Within PET-OMAD-S (machine-learned potential), YNi2Si2 in I4/mmm is found to have a cell volume per atom of 15 A^3/atom. Experimentally, it has a volume of 14.97 Å³/atom (diffraction).

Within DFT-r2SCAN, SnSiGe2 in P-4m2 is found to have a cell volume per atom of 25 A^3/atom.

AlBN2 in P3m1 (uniaxial [11-20] strain of -3%) was studied in RPBE, where its computed minimum vertical band gap equals 4.952 eV.

Within SevenNet-l3i5 (machine-learned potential), intermetallic Pt2Pd in P-3m1 is found to have a lowest q = 0 optical phonon frequency ν_opt (minus sign if imaginary) of 72.34 cm^-1.

NbPt2S2Te4 in P3m1 (+2% biaxial strain in the (0001) plane, other dimensions held) was studied in PBE+D3(BJ), where its average nearest-neighbor distance ⟨dNN⟩ equals 2.625 Å, its min. S–1NN distance equals 2.512 Å and its longest S–X distance (X = first-shell neighbor) equals 2.548 Å.

fergusonite LaNbO4 in C2/c (biaxial ε∥ = -1%, (010) plane) was studied in MACE-MPA-0 (machine-learned potential), where its total energy per atom referenced to zero strain equals 2.027 meV/atom and its average in-plane stress (tensile positive) equals -2.280 GPa.

PdNi7Ge4Si4 in Pm (+0.8% uniaxial strain along [001]) was studied in DFT-r2SCAN, where its longest Si–X distance (X = first-shell neighbor) equals 2.825 Å and its mean ε_trans equals -0.276 %.

Within DFT (LDA), CdZnSe2 in P-4m2 is found to have an energy difference ΔE with respect to the R3m phase of -12.14 meV/atom.

Within GFN1-xTB (tight binding), C in R-3m (-0.5% uniaxial strain along [1-100]) is found to have a total energy per atom referenced to zero strain of 0.715 meV/atom and a σ (uniaxial, tension positive) of -5.294 GPa.

the yttrium platinum boride YPt3B in Pm-3m was studied in DFT-r2SCAN, where its theoretical density equals 14.16 g/cc, its average nearest-neighbor distance ⟨dNN⟩ equals 2.336 Å, its lattice constant a equals 4.314 Å and its average nearest-neighbor distance at the 2-coordinate Pt site equals 2.157 Å.

Within DFT-PBE, In2Al5P2As5 in R3m is found to have a CBM effective mass of 0.08 mₑ.

the indium aluminum nitride In2Al3N5 in R-3m (biaxial ε∥ = +1.2%, (0001) plane) was studied in DFT (LDA), where its CBM effective mass equals 0.32 mₑ.

Within DFT-r2SCAN, the calcium strontium oxide CaSrO4 in I422 is found to have a hole conductivity effective mass (directional harmonic mean) of 1.191 mₑ.

Within DFT-PBE, delta-TiN (uniaxial [111] strain of +0.5%) (remark: without LO-TO splitting) is found to have a top zone-centre optical mode of 503 cm^-1.

the barium titanium tin oxide Ba3Ti2SnO9 in P4/mmm was studied in DFT-r2SCAN (remark: doubtful), where its hole conductivity effective mass (directional harmonic mean) equals 1.408 mₑ.

Within DFT-PBEsol, intermetallic Mo6CoAg in Pm-3 (biaxial ε∥ = +0.8%, (001) plane) is found to have a computed electronic band gap of 0.0 eV.